DFT results

crystal & space group & theory & remark & result & measured \\
\hline
Zr₃Co₂Ni₂Sn₃ & I4̄m2 & GGA-PBEsol & the magnetic order is undecided & largest local moment 1.28 μB; magnetisation μ0M 0.00 T; magnitude of the spin polarisation of the Fermi-level density of states 0.00 %; magnetic energy difference ΔE = E_other − EFM (lowest-energy other order) -1 meV per magnetic atom & - \\
VSiF₇ & Immm & r2SCAN+U+rVV10 & the magnetic order is undecided & largest local moment 1.56 μB; magnetisation μ0M 0.17 T; magnetic energy difference ΔE = E_other − EFM (lowest-energy other order) 0.0 meV per magnetic atom & - \\
HoCr₂O₅ & Cmcm & r2SCAN+U & 4f moments left out; the magnetic order is undecided & largest local moment 2.09 μB; magnetisation μ0M 0.59 T; magnitude of the spin polarisation of the Fermi-level density of states 100 %; magnetic energy difference ΔE = E_other − EFM (lowest-energy other order) 0.0 meV per magnetic atom & - \\
SrCuScF₆ & P1̄ & r²SCAN & the magnetic order is undecided & largest local moment 0.76 μB; magnetisation μ0M 0.02 T; magnitude of the spin polarisation of the Fermi-level density of states 70 %; magnetic energy difference ΔE = E_other − EFM (lowest-energy other order) 0.0 meV per magnetic atom & - \\
CsMnTe₂ & I4̄m2 & r²SCAN & - & largest local moment 4.18 μB; magnetisation μ0M 0.31 T; magnitude of the spin polarisation of the Fermi-level density of states 100 %; magnetic energy difference ΔE = E_other − EFM (lowest-energy other order) 26 meV per magnetic atom & - \\
Ba2Mn3CuGe4 & P4/nmm & r²SCAN & - & largest local moment 3.93 μB; magnetisation μ0M 0.00 T; magnitude of the spin polarisation of the Fermi-level density of states 0.00 %; magnetic energy difference ΔE = E_other − EFM (lowest-energy other order) -103 meV per magnetic atom & - \\
CoMn₂S₃ & Pmmn & r2SCAN+rVV10 & - & largest local moment 4.10 μB; magnetisation μ0M 0.00 T; magnitude of the spin polarisation of the Fermi-level density of states 0.00 % & - \\
YAu₃O₃ & P1 & r²SCAN & - & largest local moment 0.16 μB; magnetisation μ0M 0.01 T; magnitude of the spin polarisation of the Fermi-level density of states 7 %; magnetic energy difference ΔE = E_other − EFM (lowest-energy other order) 23 meV per magnetic atom & - \\
WCoBe & Imma & r²SCAN & - & largest local moment 1.56 μB; magnetisation μ0M 0.59 T; magnitude of the spin polarisation of the Fermi-level density of states 37 %; magnetic energy difference ΔE = E_other − EFM (lowest-energy other order) 48 meV per magnetic atom & - \\
Cu3GeO5 & P-1 & r²SCAN & - & largest local moment 0.62 μB; magnetisation μ0M 0.00 T; magnetic energy difference ΔE = E_other − EFM (lowest-energy other order) -68 meV per magnetic atom & - \\
Co₂Pt & P3̄m1 & r²SCAN & - & largest local moment 2.04 μB; magnetisation μ0M 1.25 T; magnitude of the spin polarisation of the Fermi-level density of states 59 %; magnetic energy difference ΔE = E_other − EFM (lowest-energy other order) 46 meV per magnetic atom & - \\
MnB2 & P6/mmm & revTPSS & - & largest local moment 2.22 μB; magnetisation μ0M 0.00 T; magnitude of the spin polarisation of the Fermi-level density of states 0.00 %; magnetic energy difference ΔE = E_other − EFM (lowest-energy other order) -48 meV per magnetic atom & ordered moment = 2.6 μB (for Mn, by neutron diffraction), saturation moment per atom = 0.19 μB (per Mn atom, corrected for Mn3B4 impurity) \\
Hf2MoMn3 & P63/mmc & r²SCAN & - & largest local moment 2.84 μB; magnetisation μ0M 0.00 T; magnitude of the spin polarisation of the Fermi-level density of states 0.00 %; magnetic energy difference ΔE = E_other − EFM (lowest-energy other order) -61 meV per magnetic atom & - \\
VO2 & I4/m & r2SCAN+U & - & largest local moment 0.74 μB; magnetisation μ0M 0.00 T; magnetic energy difference ΔE = E_other − EFM (lowest-energy other order) -15.6 meV per magnetic atom & - \\
Fe₂MoO₆ & Cc & r2SCAN+U & - & largest local moment 3.77 μB; magnetisation μ0M 0.00 T; magnetic energy difference ΔE = E_other − EFM (lowest-energy other order) -212 meV per magnetic atom & - \\
SrCrCoPdP₃ & C2/m & r²SCAN & - & largest local moment 2.17 μB; magnetisation μ0M 0.00 T; magnitude of the spin polarisation of the Fermi-level density of states 0.00 %; magnetic energy difference ΔE = E_other − EFM (lowest-energy other order) -43 meV per magnetic atom & - \\